First-principles data

r²SCAN predicts that W2NiC2 (space group Imm2) has an average volume per atom of 11 Å³/atom.

r2SCAN+rVV10 gives HfOs2Si (space group Fm-3m, #225) an average volume per atom of 15 Å³/atom.

Measurements on TiBO3 (R-3c) find a volume of 9.42 Å³/atom (diffraction). r2SCAN+U predicts that titanium borate (space group C2/c, #15) has an average volume per atom of 9 Å³/atom.

r²SCAN gives AuBiO2 (space group P21/m, #11) an average volume per atom of 18 Å³/atom.

r2SCAN+rVV10 predicts that BiGa2O5 (space group Pc) has an average volume per atom of 11 Å³/atom.

r²SCAN predicts that AlCO2N (space group C2/c) has an average volume per atom of 8 Å³/atom.

r2SCAN+rVV10 predicts that NbLaF7 (space group P21/c, #14) has an average volume per atom of 13 Å³/atom.

r²SCAN gives V2Fe4ZnSi (space group P4/mmm) an average volume per atom of 12 Å³/atom.

r²SCAN gives MoTa2N5 (space group Pma2, #28) an average volume per atom of 13 Å³/atom.

r²SCAN predicts that Mo18Ti2ZrSe24 (space group P-1, #2) has an average volume per atom of 21 Å³/atom.

r2SCAN+rVV10 gives Nb2Sn2O5 (space group Pma2, #28) an average volume per atom of 14 Å³/atom.

r2SCAN+rVV10 predicts that GaSbO3 (space group R-3, #148) has an average volume per atom of 15 Å³/atom.

r2SCAN+rVV10 gives SrInRuO5 (space group P212121) an average volume per atom of 13 Å³/atom.

r2SCAN+U predicts that lithium nickel oxide (space group C2/m, #12) has an average volume per atom of 8 Å³/atom.

HSE06 predicts that Sn2FeCd2MgO8 (space group P2221, #17) has an average volume per atom of 13 Å³/atom.

r2SCAN+rVV10 gives Mn6C2N (space group I41/amd, #141) an average volume per atom of 11 Å³/atom.